Simulation summary

In4AlP4As [R3m], (11-20)-plane biaxial strain: -1% | HSE06 | calculated electronic band gap 1.41 eV
zircon-type ScVO4 [I41/amd], +3% biaxial strain in the (001) plane | LDA | calculated electronic band gap 2.63 eV; vs experiment: unstrained ScVO4 (I41/amd): optical gap = 3.49 eV (77 K, lowest band of the luminescence excitation spectrum)
Ca2C [Fm-3m] | MN15-L | calculated electronic band gap 0.30 eV
C6H14N8NiO2 [P21/c], at 8 GPa | HSE06 | calculated electronic band gap 2.74 eV
Cu2HgSiSSe3 [Cm] | PBE0 | calculated electronic band gap 1.73 eV
IrCoNi2Al4 [Pmmm] | PBEsol+DMFT | calculated electronic band gap 0.00 eV
HfMn2Zn3 [P4/mmm] | HSEsol (remark: not the ground state) | calculated electronic band gap 0.00 eV
Hf2CoMg [F-43m] | BEEF-vdW | calculated electronic band gap 0.00 eV
NaBaAgHfS4 [I-4] | HSE06 | calculated electronic band gap 2.97 eV
Ta4Pd3Au [Pm], (100)-plane biaxial strain: +0.5% | HSE06 | calculated electronic band gap 0.00 eV
Mg2CuGaSe4 [I-4], at 2 GPa | PBEsol | calculated electronic band gap 1.10 eV
Hf2Nb5 [I4/mmm] | r2SCAN | calculated electronic band gap 0.00 eV